DFT results

Ga2InY3La3Ge3 (space group C2), ε_biax = -1.5% in the (001) plane
functional: HISS
calculated band gap E_g: 0.00 eV

3R-silver aluminate
functional: PBEsol+D3(BJ)
calculated band gap E_g: 1.54 eV
experiment: band gap = 3.2 eV (3-layer polytype, powder, diffuse reflectance)

K2SrMg2S4 (space group C2/m)
functional: TASK
calculated band gap E_g: 5.02 eV

Sc5AuS8 (space group F-43m)
functional: HSE06
calculated band gap E_g: 1.83 eV

FeYSi (space group P4/nmm)
functional: revTPSS
calculated band gap E_g: 0.00 eV

ordered Cs1.5Rb0.5CuP (space group Pm)
functional: r2SCAN
calculated band gap E_g: 0.95 eV

Sn2VTa (space group I4mm), 2 GPa
functional: MS-B86bl
calculated band gap E_g: 0.00 eV

CuF3 (space group P6322)
functional: PBEsol+DMFT
calculated band gap E_g: 4.01 eV

Zr3Li (space group Pmmn)
functional: SCAN
calculated band gap E_g: 0.00 eV

Al2Ru (space group I4/mmm)
functional: rev-vdW-DF2
calculated band gap E_g: 0.00 eV
experiment: Al2Ru (Fddd): band gap = 0.3 eV (polycrystal, 95% dense, Arrhenius fit of resistivity above 500 K)

In2AlLaO6 (space group R-3)
functional: GW (G0W0@r2SCAN)
calculated band gap E_g: 4.34 eV

La2SrS2F4 (space group I4/mmm), ε_biax = +1% in the (001) plane, all other strains zero
functional: HISS+SOC
calculated band gap E_g: 3.12 eV

Ba2NaO6I (space group Fm-3m)
functional: r2SCANh+SOC
calculated band gap E_g: 4.32 eV

CaIn2O4 (space group P21/m)
functional: DD-r2SCANH
calculated band gap E_g: 4.71 eV
experiment: CaIn2O4 (Pnma): band gap = 3.2 eV (powder, approximate, RuO2-loaded photocatalyst)

Na2YAgI5Br (space group P1)
functional: r2SCAN+D3(BJ)-ATM
calculated band gap E_g: 3.40 eV

Ag4CaP2 (space group Cmmm)
functional: r2SCAN+D3(BJ)-ATM
calculated band gap E_g: 0.00 eV

CuBO2 (space group C2/m)
functional: HSE12s
calculated band gap E_g: 3.90 eV

CsKBaMnBr6 (space group P3m1)
functional: rSCAN
calculated band gap E_g: 3.38 eV

Ta2SiB (space group P63/mmc), on the lattice of Ta2GaB
functional: HISS+SOC
calculated band gap E_g: 0.00 eV

Sr3FeCu2O6 (space group C2/m)
functional: HSE12s
remark: doubtful
calculated band gap E_g: 1.19 eV

MgGeP2 (space group P-4m2)
functional: HSE06
calculated band gap E_g: 1.07 eV
experiment: MgGeP2 (sphalerite, F-43m): band gap = 2.0 eV

ordered Sn0.25Si0.75 (space group P3m1), ε_biax = +0.75% in the (0001) plane
functional: WC
calculated band gap E_g: 0.00 eV

NbW3 (space group Ama2)
functional: HISS+SOC
calculated band gap E_g: 0.00 eV

WTiSi (space group I4mm)
functional: PBEsol+DMFT
calculated band gap E_g: 0.00 eV

ordered MgS0.25Se0.75 (space group Pm-3m), under uniaxial strain of -1% in the [001] direction
functional: DD-r2SCANH
calculated band gap E_g: 3.40 eV

ordered Cd0.6Hg0.4Se (space group R3m), ε_biax = -0.5% in the (10-10) plane
functional: r2SCAN
calculated band gap E_g: 0.18 eV

ordered Al0.25In0.25Ga0.5As0.75Sb0.25 (space group Amm2), ε_biax = +4.5% in the (001) plane, all other strains zero
functional: TASK
calculated band gap E_g: 0.23 eV

Pd2S2IBr3 (space group Pm)
functional: HISS+SOC
calculated band gap E_g: 0.00 eV

AlZn8 (space group I4/mmm)
functional: HSE03
calculated band gap E_g: 0.00 eV

lanthanum scandate (space group P63/mmc)
functional: PBEsol
calculated band gap E_g: 3.25 eV
experiment: LaScO3 (Pnma): band gap = 6.0 eV (onset of optical conductivity)

Mo4ZnInC2 (space group P-6m2)
functional: SOGGA11
calculated band gap E_g: 0.00 eV

BiCu3S4 (space group I-42m), in the unit cell of Cu3SbS4
functional: HISS
calculated band gap E_g: 0.00 eV